{"formula": "AsIn3Se3", "sg": "Pmm2", "xc": "r2SCANh", "net spin moment [μB/atom]": 0.00}
{"formula": "Ba2AcAu3Si3", "sg": "Amm2", "xc": "r2SCAN+rVV10", "free-carrier plasma frequency along the direction where it is highest [eV]": 3.97, "range of the plasma energy ħω_p over all directions (highest minus lowest) [eV]": 1.61}
{"formula": "K2Ga2Sb2O7", "sg": "P-3", "xc": "r2SCAN+rVV10", "E_form [eV per atom]": -1.88}
{"formula": "MoO3", "sg": "R3c", "xc": "r2SCAN", "atomic volume [Å3/atom]": 13.5, "lab value": "MoO3 (Pnma): volume 12.69 Å³/atom (diffraction)"}
{"formula": "AgGaSiTe4", "sg": "I-4", "xc": "a fit to the RPA's screening (on r2SCAN's bands)", "inverse screening radius [Å⁻¹]": 1.17}
{"formula": "CrLi3O4", "sg": "Pmn2_1", "xc": "HSE06", "calculated band gap E_g [eV]": 2.39}
{"formula": "BIr3Sc", "sg": "Pm-3m", "xc": "r2SCAN", "electron-phonon resistivity at 300 K [μΩ-cm]": 28.2}
{"formula": "AlLi2Pd", "sg": "F-43m", "xc": "r2SCAN, from the optical spectrum", "Drude plasma energy ħω_p [eV]": 7.63}